RuO$_4$ (space group C2/c), uniaxially strained by -1.5% along [100] by rev-vdW-DF2 => calculated minimum vertical band gap 2.389 eV
Cd$_5$Hg$_2$S$_7$ (space group R3m) by r2SCAN => volume 25.7 Å³/atom
CoPd$_3$ (space group R$\bar{3}$m) by LDA => volume 13.3 Å³/atom
H$_2$InCl$_5$ (space group P1), keeping the H$_2$GaCl$_5$ lattice by GAM (remark: doubtful) => hole eff. mass (directional harmonic avg.) 2.297 m_0
Ge3Si2C (space group Cm), at 12 GPa by r2SCAN => N(E) within ~0.2 eV of E$_F$ 0.073 states/eV per atom
Fe$_{13}$Ge$_3$ (space group Pm$\bar{3}$m), uniaxially strained by +1.5% along [111] by r2SCAN => total magnetic moment per atom 1.96 μB/atom
Mn$_3$CoNi$_{12}$ (space group P4/mmm) by MEAM (force field) (remark: without LO-TO splitting) => ω$_{max}$(Γ) 318 cm⁻¹
ScTiPt (space group P-62m) by HSE06 => N(E) within ~0.2 eV of E$_F$ 0.377 states/eV per atom
ScSH (space group P$\bar{6}$m2) by HSEsol => calculated minimum vertical band gap 1.551 eV
Pd$_2$AgCu$_2$In (space group P$\bar{6}$m2) by MS2 => N(E) within ~0.2 eV of E$_F$ 0.358 states/eV per atom
PbBi$_2$S$_4$ (space group R$\bar{3}$m), ε$_{biax}$ = -2% in the (0001) plane by rev-vdW-DF2 => total energy per atom referenced to zero strain 6.295 meV/atom, average in-plane stress (σ$_{xx}$ + σ$_{yy}$)/2 (tensile > 0) -1.915 GPa
KGaGeO$_4$ (space group I$\bar{4}$) by HSE06 => calculated electronic band gap 5.37 eV
C$_8$H$_6$O$_2$ (space group P2$_1$/c) by optB88-vdW => calculated minimum vertical band gap 2.759 eV
HgN6 (space group P21/c) by PET-OMat-S+D3(BJ) (machine-learned potential) => volume 17.1 Å³/atom
InPbBi (space group Cm) by TM => N(E) within ~0.2 eV of E$_F$ 0.508 states/eV per atom
BaCd$_2$Pd (space group Cmcm) by r2SCAN => E$_f$ -0.52 eV/atom
BeCd5S4Te2 (space group P3m1) by r2SCAN => polycrystalline shear modulus in the Voigt-Reuss-Hill approximation 17.75 GPa, E$_{Hill}$ 48.09 GPa, C$_{11}$ 77.98 GPa, C$_{12}$ 42.58 GPa, C$_{13}$ 38.93 GPa
SnGePb$_4$ (space group Cm) by PET-OMAD-S (machine-learned potential) => E$_f$ 0.22 eV/atom
LiTiPtGa (space group F$\bar{4}$3m) by PET-OMAD-S (machine-learned potential) => volume 13.9 Å³/atom
C$_{16}$H$_8$N$_2$ (space group P$\bar{1}$), under 1 GPa pressure by r²SCAN+D3(BJ) => volume 9.5 Å³/atom; vs experimental value: C16H8N2 (P-1) at ambient pressure: volume 10.40 Å³/atom (293 K, diffraction)
Cs$_2$TeO$_2$F$_4$ (space group I4/mmm), under 1 GPa pressure by PBEsol (remark: doubtful: two programs disagree under PBEsol) => volume 19.7 Å³/atom
Y$_7$In$_2$Se$_3$ (space group C2/m), ε$_{biax}$ = +3% in the (001) plane by r2SCAN => a 6.865 angstrom, unit cell dimension b 11.88 angstrom, c-axis lattice parameter 8.576 angstrom, theoretical density 5.366 g cm⁻³, ⟨d$_{NN}$⟩ 2.933 angstrom, shortest center-to-vertex distance in the Se coordination polyhedron 2.811 angstrom
CH$_4$N$_2$Se (space group P$\bar{4}$2$_1$m), ε$_{biax}$ = +1% in the (001) plane by MACE-MPA-0+D3(BJ) (machine-learned potential) => volume 13.6 Å³/atom
In$_3$P$_2$Sb (space group I4/mmm) by PBEsol => N(E) within ~0.2 eV of E$_F$ 0.508 states/eV per atom